Si substituting for N in AcN (P63mc) (8.33% Si) was studied in DFT (PBEsol) (remark: doubtful: a missing or small moment may come from starting with too little spin, or none), where its DOS within ~0.4 eV of EF equals 0.381 states/eV per atom.
A two-dimensional crystal of rhombohedral In2Te3 (diindium tritelluride) (No. 166) (3-layer-thick film) was studied in PBEsol+D3(BJ), where its DOS within ~0.2 eV of EF equals 0.336 states/eV per atom.
Within DFT (PBE), Al substituting for Si (6-fold site) in gamma-Si3N4 (Fd-3m) (1 in 12) is found to have an energy of substitution of 1.25 eV.
A (11-20)-oriented surface of hexagonal CrP (chromium monophosphide) (No. 194) (9.1 Å slab) was studied in DFT (PBEsol) (remark: doubtful), where its work function φ equals 4.69 eV.
Within SevenNet-l3i5 (machine-learned potential), CeNi2SiGe (I4mm) is found to have an atomic volume of 16.1 Å^3/atom.
Within DFT (PBEsol), a (11-20)-oriented surface of rhombohedral NiPdSi4 (No. 166) (7.9 Å slab) is found to have a surface energy of 1.09 J m-2.
Mg3CdTe4 (P-43m) was studied in HSE06@PBE, where its computed widest gap in the density of states around EF equals 2.539 eV and its computed occupied-unoccupied gap equals 2.539 eV. In experiments on Mg3CdTe4 (alloy, F-43m), the band gap is 2.8 eV (film).
rhombohedral InSc3Fe2S8 (No. 166) was studied in DFT (PBE), where its net magnetic moment μ equals 0.57 μ_B/atom.
Within DFT (PBE), a (001)-oriented surface of clinopyroxene magnesium metagermanate (No. 15) (10.2 Å slab) (remark: doubtful: it includes the strain energy of another functional's geometry) is found to have a surface energy of 1.06 J m-2.
Within DFT (r2SCAN), Ca12Bi2PSb3O3 (Fmm2) (remark: doubtful: it includes the strain energy of another functional's geometry) is found to have a ΔE_mix vs. I4mm Ca4BiSbO and I4mm Ca4PSbO of 5.917 meV/atom.
Within PBE+D4, the (010) surface of In3Al2NAs4 (R3m) (4.0 Å film) is found to have an E_vac − E_VBM of 5.41 eV.
A (110)-oriented surface of B1 barium telluride (4.9 Å slab) was studied in DFT (PBE), where its electron affinity equals 1.13 eV. As measured, BaTe (cubic, Fm-3m) has an electron affinity of 1.43 eV (298 K).